Simulation summary

Li5Ni2NbO8 in No. 3
functional: r2SCAN meta-GGA
theoretical direct band gap: 0.98 eV

LaScSe3 in Pnma
functional: r²SCANh
theoretical direct band gap: 1.20 eV
density: 5.69 g/cm³
energy relative to the most stable decomposition products: 85 meV/atom

sulvanite Cu3NbSe4 in P-43m
functional: HSE06 hybrid DFT
theoretical direct band gap: 2.70 eV
lab value: smallest direct gap = 2.45 eV (powder, optical absorption)

SrCaHf2O6 in No. 11
functional: r2SCAN meta-GGA
theoretical direct band gap: 4.83 eV

CaNp2O6 in No. 15
functional: r2SCAN meta-GGA
theoretical direct band gap: 0.87 eV

LiNO3 in R-3c
functional: r²SCANh
theoretical direct band gap: 5.17 eV
density: 2.44 g/cm³
energy relative to the most stable decomposition products: -264 meV/atom
lab value: density = 2.38 g/cm³ (given as specific gravity)

Li4Cu2Se3 in No. 44
functional: r²SCANh
theoretical direct band gap: 2.31 eV
density: 4.31 g/cm³

CsAuCl2 in Cccm
functional: HSE06 hybrid DFT
theoretical direct band gap: 3.38 eV

K2LiScAs2 in Ibam
functional: HSEsol
theoretical direct band gap: 1.81 eV
density: 2.91 g/cm³

BiNiO(AsO4) in No. 2
functional: r²SCAN+U
theoretical direct band gap: 3.74 eV

gittinsite (CaZrSi2O7)
functional: HSE06 hybrid DFT
theoretical direct band gap: 6.64 eV
density: 3.64 g/cm³
energy relative to the most stable decomposition products: 3 meV/atom
lab value: density = 3.624 g/cm³ (gittinsite, calculated from cell, X-ray)

KTlTe2 in No. 82
functional: HSE06 hybrid DFT
theoretical direct band gap: 0.60 eV

NH4FeBr3 in No. 1
functional: r²SCAN+rVV10
theoretical direct band gap: 0.59 eV

calcium ferrate(IV) in No. 11
functional: r²SCAN+U
theoretical direct band gap: 0.74 eV

SrB2O3F2 in No. 150
functional: HSE06 hybrid DFT
theoretical direct band gap: 9.21 eV
density: 4.14 g/cm³
energy relative to the most stable decomposition products: 76 meV/atom

beryllium metaphosphate in No. 121
functional: r2SCAN meta-GGA
theoretical direct band gap: 7.01 eV